Computed values

Calculations on orthorhombic Ru3Rh (Pmmn) with DFT-PBE yield a volume of 13.8 Å³ per atom. With DFT-PBEsol, we obtain for B1 KCl a volume of 30.5 Å³ per atom. Experiment gives it a volume of 30.94 Å³/atom (diffraction). With PET-OMAD-S+D3(BJ) (machine-learned potential), we obtain for AuBr (P42/ncm) a volume of 24.5 Å³ per atom. When AuBr (P42/ncm) is measured, the volume is 28.02 Å³/atom (diffraction). Calculations on α-MoB2 with optB88-vdW yield a volume of 8.9 Å³ per atom. When it is measured, the volume is 8.27 Å³/atom (diffraction). With PET-OMAD-S (machine-learned potential), we obtain for rhombohedral Sb (R-3m) a volume of 29.8 Å³ per atom. Experimentally, it has a volume of 30.14 Å³/atom (diffraction). With rSCAN, we obtain for bcc Ta a volume of 18.0 Å³ per atom. When Ta (Im-3m) is measured, the volume is 18.06 Å³/atom (diffraction). Calculations on monoclinic ZrSiO4 (P2) with DFT-r2SCAN yield a volume of 15.6 Å³ per atom. Measurements on ZrSiO4 (I41/amd) find a volume of 10.94 Å³/atom (diffraction). Calculations on rhombohedral K2PbP3 (R-3m) with DFT (LDA) yield a volume of 22.7 Å³ per atom. Calculations on orthorhombic BaSr3BiSb (Imm2) with DFT-PBEsol yield a volume of 38.1 Å³ per atom. Calculations on perovskite CaTiO3 (Pnma) with SevenNet-l3i5 (machine-learned potential) yield a volume of 11.5 Å³ per atom. As measured, it has a volume of 11.17 Å³/atom (diffraction). Calculations on trigonal PbSb2O6 (P-31m) with DFT-PBE yield a volume of 15.3 Å³ per atom. When it is measured, the volume is 14.49 Å³/atom (diffraction). Calculations on rhombohedral CuBiO3 (R-3c) with SevenNet-l3i5 (machine-learned potential) yield a volume of 13.9 Å³ per atom. Calculations on Au2CdHfSn2 (R3m) with DFT-PBE yield a volume of 23.6 Å³ per atom. With PBE+D3(BJ), we obtain for 3R-TaS2 (R3m) a volume of 18.7 Å³ per atom. In experiments on TaS2 (Fmm2), the volume is 35.06 Å³/atom (diffraction). With DFT-PBEsol, we obtain for rhombohedral GeTiO3 (R-3) a volume of 14.0 Å³ per atom. With PET-OMat-S+D3(BJ) (machine-learned potential), we obtain for monoclinic In3GaS4 (Pm) a volume of 24.9 Å³ per atom.